{"formula": "B2 AuZn", "sg": "Pm-3m", "xc": "DFT-LDA", "elastic stiffness c44 [GPa]": 60.50, "VRH Poisson's ratio": 0.429, "experiment": "C44 = 66.6 GPa (single crystal, 0 K, resonant ultrasound spectroscopy)"}
{"formula": "ordered Mg₀.₅Zn₀.₅Se", "sg": "R3m", "xc": "PET-OMat-S+D3(BJ) (machine-learned potential)", "elastic stiffness c44 [GPa]": 15.96}
{"formula": "ordered Hg₀.₅Zn₀.₅S₀.₇₅Se₀.₂₅", "sg": "P3m1", "xc": "Stillinger-Weber (force field)", "elastic stiffness c44 [GPa]": 24.22, "VRH Poisson's ratio": 0.340, "longitudinal sound velocity v_l (polycrystalline) [km/s]": 4.256, "transverse acoustic velocity v_T in polycrystalline form [km/s]": 2.093, "Debye temperature Θ_D from the average sound velocity [K]": 245.6}
{"formula": "AuCu3-type In₃Y", "xc": "GGA-PBEsol", "elastic stiffness c44 [GPa]": 32.18, "VRH Poisson's ratio": 0.291, "longitudinal sound velocity v_l (polycrystalline) [km/s]": 3.703, "transverse acoustic velocity v_T in polycrystalline form [km/s]": 2.010, "Debye temperature Θ_D from the average sound velocity [K]": 232.2}